trigonal ScGe$_2$BiSe$_5$ in P3m1 by rev-vdW-DF2 => mean density of states in a window of roughly ±0.2 eV centred on E$_F$ 0.257 states/eV per atom
orthorhombic Hf$_3$SiO$_8$ in Immm by optB88-vdW => cell volume per atom 11.3 A^3/atom
rhombohedral PdPt$_2$Sb$_2$ in R-3m, ε_[1-100] = +2%, uniaxial by PBEsol => calculated electronic band gap 0.00 eV
monoclinic ordered InP$_{0.5}$As$_{0.5}$ in C2/m by GFN1-xTB (tight binding) (remark: without LO-TO splitting) => highest Γ-point phonon frequency 464 1/cm
Y4GaPS2 in P2/m by r2SCAN => calculated electronic band gap 0.00 eV
tetragonal RbLiWO$_4$ in I-4, ε_[001] = -2.4%, uniaxial by LDA => min. optical phonon freq. at Γ (imag. as negative) 90.02 1/cm
monoclinic ordered Ge$_{0.25}$Si$_{0.75}$ in C2/m, in the unit cell of SnSi$_3$ by r2SCAN-L => calculated electronic band gap 0.85 eV
orthorhombic BaLu$_2$O$_4$ in Cmcm by HSE06 => min. optical phonon freq. at Γ (imag. as negative) 45.81 1/cm
rhombohedral Zr$_2$AlC in R-3m by r2SCAN => formation energy -0.75 eV atom⁻¹
CoPt2Pd2 in I4mm by PBEsol => calculated electronic band gap 0.00 eV
IrNiSn4 in P4/mmm by HSE06 => formation energy -0.29 eV atom⁻¹
orthorhombic Sn$_2$C$_3$Si$_3$ in Cmm2 by PBEsol => mean density of states in a window of roughly ±0.2 eV centred on E$_F$ 0.315 states/eV per atom
tetragonal rutile VO$_2$, (110) biaxial strain, ε = +1.5% by HSE06 (remark: doubtful: the result may have an error that comes from the set-up or the analysis) => min. optical phonon freq. at Γ (imag. as negative) -249.1 1/cm
orthorhombic PtSiGe in Pmn2$_1$ by HSE06 => mean density of states in a window of roughly ±0.2 eV centred on E$_F$ 0.257 states/eV per atom
tetragonal ScPt$_2$In in P4/mmm by HSE06 => bulk elastic modulus 154 GPa
L12 Pt$_3$Ag, ε_[001] = +1.6%, uniaxial by PET-OMat-S (machine-learned potential) => cell volume per atom 16.0 A^3/atom [experiment: unstrained Pt3Ag (Pm-3m): volume = 14.83 Å³/atom (diffraction)]
orthorhombic V$_5$Fe in Cmmm by r2SCAN => calculated electronic band gap 0.00 eV
tetragonal LaCoAs in I4$_1$md, in the unit cell of LaRhAs by LDA => net magnetization 0.07 μ_B/atom
hexagonal Zr$_3$In in P6$_3$/mmc by HSE06 => c$_{33}$ 203.8 GPa, c$_{44}$ 49.32 GPa, Hill-averaged Poisson ratio 0.291, polycrystalline longitudinal sound velocity 4.832 km s⁻¹, transverse sound velocity v$_t$ of the polycrystalline aggregate 2.621 km s⁻¹, Debye temperature Θ$_D$ from the average sound velocity 308.8 K
zinc-blende BP in F-43m, +1.5% [001]/[110] shear strain by PBEsol => static dielectric constant 9.5 [experiment: unstrained BP (F-43m): static permittivity = 11]
rhombohedral BaMgCu$_2$ in R3m by SOGGA => mean density of states in a window of roughly ±0.2 eV centred on E$_F$ 0.554 states/eV per atom, mean carrier speed at the Fermi energy 4.757 10⁵ m/s, unscreened plasma energy averaged over polarisation directions 4.292 eV, ab-plane unscreened plasma frequency 4.808 eV, Drude ħω_p (c-axis component) 3.003 eV, ρ × λ (directional average) 17.00 10⁻¹⁶ Ω m²
cubic MnSi$_2$ in Fm-3m by r2SCAN => mean density of states in a window of roughly ±0.2 eV centred on E$_F$ 0.449 states/eV per atom, mean carrier speed at the Fermi energy 6.035 10⁵ m/s, degree of spin polarisation around E$_F$ -36.18 %, largest local magnetic moment (spin contribution) 2.094 μB
rhombohedral Mo$_2$Si$_3$C$_5$ in R3m, (0001) biaxial strain, ε = +2% by LDA => mean density of states in a window of roughly ±0.2 eV centred on E$_F$ 0.340 states/eV per atom, strain-induced change in total energy 11.78 meV atom⁻¹, mean in-plane stress σ$_∥$ (positive = tensile) 8.381 GPa
trigonal AlB$_2$P$_3$ in P3m1 by r2SCAN => min. optical phonon freq. at Γ (imag. as negative) 124.2 1/cm